| crystal | symmetry | system | method | volume [Å³ per atom] | measured |
|---|---|---|---|---|---|
| PbSb2O6-type SrSb2O6 | P-31m | -2.4% biaxial strain in the (0001) plane | PET-OMat-S (machine-learned potential) | 15 | unstrained SrSb2O6 (P-31m): volume 14.35 Å³/atom (294 K, diffraction) |
| ordered Hf0.5Zr0.5O2 | P-4m2 | -0.5% biaxial strain in the (110) plane | DFT (PBE) | 11 | - |
| cubic perovskite PbRbI3 | - | - | DFT (r2SCAN) | 51 | - |
| Sn3NiAu2 | R-3c | - | DFT (PBEsol) | 20 | - |
| Al5P2As3 | Cm | - | PET-OMat-S (machine-learned potential) | 22 | - |
| TaGeC2 | P63mc | - | DFT-LDA | 13 | - |
| CSi7 | P-43m | - | TPSS | 17 | - |
| ordered Ta0.5Nb0.5P | Imm2 | +1.5% uniaxial strain along [010] | DFT (PBEsol) | 16 | - |
| Sn2PbZnO6 | Cm | - | PET-OMat-S (machine-learned potential) | 17 | - |
| simple cubic Si | - | - | DFT (PBEsol) | 16 | Si (Fd-3m): volume 20.02 Å³/atom (diffraction) |
| NbZrPb2O6 | R3m | - | SevenNet-0 (machine-learned potential) | 15 | - |
| In4P2NSb | R3m | - | DFT (PBEsol) | 25 | - |
| Ag2Se | Fm-3m | -1.2% biaxial strain in the (001) plane | PET-OMAD-S (machine-learned potential) | 21 | unstrained Ag2Se (P212121): volume 19.80 Å³/atom (diffraction) |
| α-V2Zn3O8 | - | +1.6% biaxial strain in the (100) plane | DFT (PBE) | 12 | - |
| Al5CuCo | Cm | - | DFT (PBE) | 14 | - |
| orthorhombic WB | - | - | DFT (PBEsol) | 10 | WB (I41/amd): volume 10.27 Å³/atom (diffraction) |
| AlInS3 | Cm | - | PBE+D3(BJ) | 21 | - |
| ordered Mg0.5Zn0.5O | R3m | at 8 GPa | DFT (PBE) | 12 | - |
| hexagonal close-packed Ti | - | -2.4% biaxial strain in the (0001) plane | DFT (r2SCAN) | 17 | unstrained Ti (P63/mmc): volume 17.64 Å³/atom (diffraction) |
| δ′-NbN | P63/mmc | - | AM05 | 11 | volume 10.55 Å³/atom (diffraction) |
| LaHF | F-43m | at 12 GPa | DFT (r2SCAN) | 14 | - |
| Ti3Sc4O12 | R-3 | - | r2SCAN+D3(BJ) | 11 | - |
| Y2VCrO6 | P4/mmm | - | SevenNet-0 (machine-learned potential) | 12 | - |
| MoW5NbTa | R3m | +0.8% biaxial strain in the (0001) plane | SevenNet-l3i5 (machine-learned potential) | 17 | - |